{"compound": "Hg2Th", "space_group": "P63/mmc", "system": "-2.4% (10-10) biaxial strain", "method": "MACE-MPA-0 (machine-learned potential)", "lowest zone-center optical phonon frequency (negative if imaginary) [cm⁻¹]": 43.35}
{"compound": "Nb3RuCN2", "space_group": "I4mm", "method": "DFT-PBEsol", "atomic volume [Å³/atom]": 12}
{"compound": "ordered Zr0.5Ti0.5As", "space_group": "P-6m2", "system": "P-6m2 configuration, 9% heteroatomic pairs", "method": "BLYP", "D(E) averaged from about 0.4 eV below to about 0.4 eV above EF [states/eV per atom]": 0.559, "energy relative to the P-6m2 ordering with 27% unlike pairs [meV/atom]": 2.595}
{"compound": "NbBiC2", "space_group": "R3m", "method": "PBE+D3(BJ)", "formation enthalpy [eV atom⁻¹]": 0.8}
{"compound": "ordered PbSe0.75Te0.25", "space_group": "P4mm", "method": "rev-vdW-DF2", "formation enthalpy [eV atom⁻¹]": -0.5}
{"compound": "ordered Sn0.75Ge0.25O2", "space_group": "Pmmm", "method": "DFT-PBEsol", "density ρ [g/cm3]": 6.673, "mean nearest-neighbour (NN) spacing [Å]": 1.997}
{"compound": "Ca3AsBi", "space_group": "Pm-3m", "method": "PET-OMat-S (machine-learned potential)", "remark": "without LO-TO splitting", "highest phonon wavenumber at q = 0 (without LO–TO splitting) [cm⁻¹]": 294}
{"compound": "ScYBN3", "space_group": "C2/m", "method": "DFT (r2SCAN)", "harmonic mean of the directional hole effective masses [m_0]": 1.172}
{"compound": "ReMoS4", "space_group": "C2/m", "system": "uniaxial [001] strain of +1%", "method": "r2SCAN+D3(BJ)", "atomic volume [Å³/atom]": 18}
{"compound": "Ni2Fe", "space_group": "Cmmm", "method": "MACE-MPA-0 (machine-learned potential)", "atomic volume [Å³/atom]": 11}
{"compound": "SnNi", "space_group": "Pnma", "system": "uniaxial [001] strain of -2.25%", "method": "DFT-PBEsol", "first-shell Sn bond distance (max.) [Å]": 2.672, "mean transverse normal strain [%]": 0.760}
{"compound": "NiCu3", "space_group": "Pm-3m", "method": "DFT-PBEsol", "formation enthalpy [eV atom⁻¹]": 0.0}
{"compound": "GeSb2STe3", "system": "sheet", "method": "hybrid DFT (HSE06)", "computed band-gap energy [eV]": 0.5}
{"compound": "NaMgGaO3", "space_group": "C2/c", "method": "DFT-PBEsol", "atomic volume [Å³/atom]": 12}
{"compound": "CdGeAs4O2", "space_group": "P-6m2", "method": "MACE-MPA-0 (machine-learned potential)", "remark": "doubtful: it relaxed to a cell whose proportions differ from the given one's by over 8%", "lowest zone-center optical phonon frequency (negative if imaginary) [cm⁻¹]": -255.7}
{"compound": "WTaTe4", "space_group": "P-6m2", "method": "LAK", "D(E) averaged from about 0.2 eV below to about 0.2 eV above EF [states/eV per atom]": 0.456}
{"compound": "Ba3ZrPbSnO9", "space_group": "Amm2", "method": "TPSS", "computed band-gap energy [eV]": 0.9}
{"compound": "VBiCuO4", "space_group": "P4322", "method": "PBE+U", "net magnetization [μ_B/atom]": 0.1}
{"compound": "rock-salt KF", "method": "HSE06@PBE", "computed minimum vertical band gap [eV]": 8.392, "experiment": "band gap 10.7 eV (rocksalt)"}
{"compound": "wurtzite InAs", "space_group": "P63mc", "system": "on the lattice of InP", "method": "PET-OMat-S (machine-learned potential)", "remark": "without LO-TO splitting", "highest phonon wavenumber at q = 0 (without LO–TO splitting) [cm⁻¹]": 231, "experiment": "InAs (P63mc): highest zone-centre phonon 217.2 cm⁻¹ (nanostructure, 78 K, Raman scattering)"}
{"compound": "MoHfC2", "space_group": "R-3m", "method": "DFT-PBE", "atomic volume [Å³/atom]": 11}
{"compound": "BaCaSn2O6", "space_group": "P4/mmm", "method": "HSE06+D3(BJ)", "computed minimum vertical band gap [eV]": 3.220}
{"compound": "zinc-blende AlP", "space_group": "F-43m", "system": "+1.2% biaxial strain in the (110) plane", "method": "PBE+D3(BJ)", "atomic volume [Å³/atom]": 21}
{"compound": "Ti2ZnMgO6", "space_group": "Cm", "method": "rigid-ion Morse (force field)", "remark": "doubtful: it relaxed to a cell whose proportions differ from the given one's by over 8%; without LO-TO splitting", "highest phonon wavenumber at q = 0 (without LO–TO splitting) [cm⁻¹]": 815}
{"compound": "NiCoFe2", "space_group": "P4/mmm", "method": "rVV10", "Fermi-level density of states [states/eV per atom]": 1.312, "mean carrier speed at the Fermi energy [10⁵ m/s]": 2.099, "spin polarisation near the Fermi level [%]": -79.98, "maximum local spin moment [Bohr magnetons]": 2.648}
{"compound": "CaZnCl4", "system": "sheet, +1.5% biaxial strain in its plane", "method": "HSE06@PBE", "computed band-gap energy [eV]": 5.4}
{"compound": "ZnSn3O4", "space_group": "I4mm", "method": "PBE+D3(BJ)", "remark": "without LO-TO splitting", "highest phonon wavenumber at q = 0 (without LO–TO splitting) [cm⁻¹]": 551}
{"compound": "Gd2Au2GaAs", "space_group": "P-6m2", "method": "DFT-PBEsol", "density ρ [g/cm3]": 11.18, "mean nearest-neighbour (NN) spacing [Å]": 2.737, "unit-cell edge length a [Å]": 4.404, "lattice constant c [Å]": 7.542, "average of the 3 shortest interatomic distances from the As site [Å]": 2.543}
{"compound": "Bi2Sn2SeTe4", "space_group": "Cm", "method": "DFT-PBEsol", "atomic volume [Å³/atom]": 33}
{"compound": "Sn2CdMgO6", "space_group": "Pmn21", "system": "-1.5% (001) biaxial strain", "method": "DFT-PBEsol", "remark": "doubtful", "harmonic mean of the directional hole effective masses [m_0]": 2.402}
{"compound": "In3ScO6", "space_group": "Cm", "method": "hybrid DFT (HSE06)", "computed band-gap energy [eV]": 3.4}
{"compound": "InAgPCl", "space_group": "P-6m2", "method": "SCAN", "atomic volume [Å³/atom]": 25}